DFT results

InB$_{3}$As$_{4}$ (R3m), at 10 GPa | GGA-PBEsol | cell volume per atom: 14.9 Å³/atom
TiFeCoGa (F-43m) | LDA | cell volume per atom: 11.4 Å³/atom
GeSe2O6 (P21/c), +1% biaxial strain in the (100) plane, other dimensions held | HSE06+BSE | ground-state direct-exciton binding energy: 0.826 eV | lowest dipole-allowed exciton energy: 4.997 eV | RI at 589 nm (incl. excitons): 1.951
In5Zn (Cmmm) | r2SCAN+SOC (remark: doubtful: it includes the strain energy of another functional's geometry) | formation enthalpy: 0.07 eV/atom
Pd8Te (I4/mmm) | LDA | density of states within about 0.2 eV of the Fermi energy: 1.071 states/eV per atom
Sr$_{2}$TiO$_{4}$ (Pbam) | r²SCAN | formation enthalpy: -3.20 eV/atom [experimental value: Sr2TiO4 (I4/mmm): formation enthalpy -2287.4 kJ/mol (298 K)]
PoO2 (Fm-3m), +3% biaxial strain in the (001) plane | GGA-PBEsol | frequency of the lowest Γ-point optical mode (negative values denote imaginary frequencies): 30.71 1/cm
NaIn2GaBr4 (P2/m) | r²SCAN (remark: without LO-TO splitting) | maximum zone-center phonon frequency (no LO-TO splitting): 135 1/cm
Sc$_{4}$MgAg (P4/mmm) | r²SCAN | density of states within about 0.2 eV of the Fermi energy: 1.677 states/eV per atom | Drude plasma energy ħω_p averaged over directions: 3.261 eV | in-plane Drude plasma frequency: 3.685 eV | bare c-axis plasma frequency ω$_{p}$,c: 2.182 eV | mean ρ$_{0}$ × λ over crystal directions: 11.79 10⁻¹⁶ Ω m² | in-plane ρ$_{0}$ × λ (⊥ c): 9.602 10⁻¹⁶ Ω m²
Rb$_{6}$Cl$_{2}$I$_{3}$Br (C2) | GGA-PBEsol | electron band mass: 0.36 mₑ
Cd3HgSb4As2P2 (Cm) | SOGGA | density of states within about 0.4 eV of the Fermi energy: 0.370 states/eV per atom | energy relative to the composition-weighted average of Cd$_{3}$HgSb$_{4}$As$_{4}$ and Cd$_{3}$HgSb$_{4}$P$_{4}$ in their R3m forms: 4.024 meV atom⁻¹
Nb$_{3}$C$_{2}$P (P6$_{3}$/mmc) | N12 | computed electronic band gap: 0.00 eV
BaAgZn$_{2}$Ga (Imm2), at 2 GPa | AM05 | density of states within about 0.2 eV of the Fermi energy: 0.493 states/eV per atom
Cu2ZnGeS3Te (Cm) | r²SCAN | avg. distance from S to its 4 NNs: 2.313 Å
SrAg2S2 (I41/amd), +1% uniaxial strain along [110] | HSE | computed smallest valence-to-conduction band gap at the same k-point: 3.047 eV | strain-induced change in total energy: 0.255 meV atom⁻¹ | applied uniaxial stress (σ > 0 for tension): 0.335 GPa
AlB2-type TiB2 (P6/mmm) | r²SCAN | a-axis length: 3.027 Å | c: 3.229 Å | density: 4.504 g/cm³ | ⟨d$_{NN}$⟩: 1.958 Å | avg. distance from Ti to its 12 NNs: 2.379 Å [experimental value: a = 3.03 Å (hexagonal), density 4.5 g/cm³ (hexagonal, hP3)]
AgSbF$_{6}$ (R$\bar{3}$) | HSE | computed electronic band gap: 4.11 eV
Th3P4-type Hf$_{3}$N$_{4}$ | r²SCAN | static relative permittivity: 40.9 [experimental value: Hf3N4 (amorphous): static permittivity 30 (film, grown by atomic layer deposition)]
β-MoB (Cmcm), +1.2% biaxial strain in the (100) plane | r²SCAN | cell volume per atom: 10.5 Å³/atom [experimental value: unstrained MoB (I41/amd): volume 10.23 Å³/atom (diffraction)]
TiSnTe (P4/nmm) | GGA-PBEsol (remark: doubtful) | electrical resistivity at 300 K: 49.5 μΩ·cm
Cs$_{2}$MoOF$_{5}$ (I4mm), -1.2% biaxial strain in the (001) plane | PET-OMat-S+D3(BJ) (machine-learned potential) | cell volume per atom: 21.5 Å³/atom
IrSnS (P2$_{1}$/c) | SOGGA11 | computed smallest valence-to-conduction band gap at the same k-point: 1.006 eV
calcite CaCO$_{3}$ (R$\bar{3}$c), at 7.5 GPa | r²SCAN | cell volume per atom: 11.4 Å³/atom [experimental value: CaCO3 (R-3c) at ambient pressure: volume 12.14 Å³/atom (diffraction)]
CaB$_{2}$C$_{2}$ (Pnnm) | GGA-PBEsol | frequency of the lowest Γ-point optical mode (negative values denote imaginary frequencies): 129.5 1/cm
In3Al2As5 (R3m), at 3 GPa | HSE | frequency of the lowest Γ-point optical mode (negative values denote imaginary frequencies): 34.71 1/cm
ordered ZnW$_{0.5}$Mo$_{0.5}$N$_{2}$ (P$\bar{6}$m2) | GGA-PBEsol (remark: doubtful: the gap is so narrow that the bands may be inverted) | electron band mass: 0.47 mₑ
LaGaSe2 (Pm) | RPA@r2SCAN (remark: doubtful: it includes the strain energy of another functional's geometry) | formation enthalpy: -1.54 eV/atom
ordered Si$_{0.5}$Sn$_{0.5}$ (Iba2) | HSE12s | cell volume per atom: 24.4 Å³/atom
KIrS$_{2}$ (R$\bar{3}$m) | GGA-PBEsol | computed electronic band gap: 0.00 eV
CaZrB$_{4}$ (P6/mmm) | revTPSS | cell volume per atom: 11.1 Å³/atom
Ti4SiGe3 (Cm) | PET-MAD-S 1.6 (machine-learned potential) | B$_{0}$: 126 GPa
Hf3BN (R3m) | r²SCAN | phonon-limited basal-plane resistivity at 300 K: 52.15 μΩ·cm | ρ$_{ph}$(300 K) along c: 54.40 μΩ·cm | electron-phonon interaction constant lambda: 0.639 | mean free path l$_{e}$ of conduction electrons at 300 K: 3.412 nm